InGa2P2As in No. 8 by PBEsol → volume 22.6 Å³ per atom
SiGe in No. 160, neutral Ge monovacancy (next to 1 Ge and 3 Si), under +0.5% of biaxial strain in the (0001) plane ({111} on the underlying cubic axes), 32-atom cell by rev-vdW-DF2 → calculated gap between filled and empty levels 0.000 eV
GeP (germanium phosphide), 2D sheet by PBE → lattice constant a 3.659 Å, lattice constant b 21.47 Å, height between the outermost atoms 4.978 Å
TiVCo2Si2(100) slab in No. 31, 3.6 Å film by r²SCAN → density of states within about 0.2 eV of the Fermi level 0.972 states/eV per atom
NaCl-type magnesium telluride by r²SCAN → volume 26.3 Å³ per atom; vs expt.: MgTe (P63mc): volume = 33.00 Å³/atom (diffraction)
Na3BaSr2P3 in No. 38 by r2SCAN+SOC → calculated band gap 1.65 eV
SnGe in F-43m, (110) surface, 8.6 Å film, hydrogen-capped by PBEsol → calculated smallest direct gap 0.797 eV
GeSn3O8 in P2/m by PBEsol → mean distance from Sn to its 6 nearest neighbours 2.058 Å
CoNiSi4 in R-3m, Cu substituting for Ni, 1 in 4 by PET-OMat-S (machine-learned potential) → substitution energy 1.52 eV
tetragonal stannous fluoride by PET-OMAD-S (machine-learned potential) → volume 17.5 Å³ per atom; vs expt.: SnF2 (P212121): volume = 18.11 Å³/atom (diffraction)
CdI2-type hafnium diselenide, 2D sheet, 4 layers by PBE0@PBE → electron affinity 4.46 eV
Ge3Si3N8 in No. 6, C at the N position (site 3 of 8), 1 in 16 by PBEsol → lattice constant a 7.857 Å, lattice constant b 3.014 Å, lattice constant c 7.852 Å, mean distance from the doped site to its 3 nearest neighbours 1.834 Å, change in volume per atom 1.337 %